* HfMoSi (space group Pnma): DFT-r2SCAN volume 16.5 Å^3/atom
* FeCuSbAsO6 (space group R3): DFT-PBEsol volume 11.7 Å^3/atom
* Ti3Co2Ni (space group C2/c): DFT-r2SCAN volume 13.2 Å^3/atom
* FePt2 (space group I4/mmm): MACE-MPA-0 (machine-learned potential) volume 14.6 Å^3/atom
* D019 WIr3 (space group P63/mmc): PET-OMat-S (machine-learned potential) volume 14.7 Å^3/atom [expt.: volume 14.35 Å³/atom (diffraction)]
* MgCo5Ga4 (space group P4/mmm): MACE-MPA-0 (machine-learned potential) volume 12.3 Å^3/atom
* Ag3TeSe3Br (space group R3m): DFT-PBEsol volume 27.3 Å^3/atom
* PdSeICl (space group P-1): r²SCAN+rVV10 volume 26.8 Å^3/atom
* ordered Hf2.5Ti0.5MoC2N2 (space group C2): PET-OMAD-S (machine-learned potential) volume 11.1 Å^3/atom
* EuCu2Ge2 (space group Fmmm): SevenNet-l3i5 (machine-learned potential) volume 18.1 Å^3/atom
* ScRuCo2C (space group P4/mmm): MACE-MPA-0 (machine-learned potential) volume 11.9 Å^3/atom
* ReGaSi (space group P4/nmm): DFT-PBEsol volume 13.5 Å^3/atom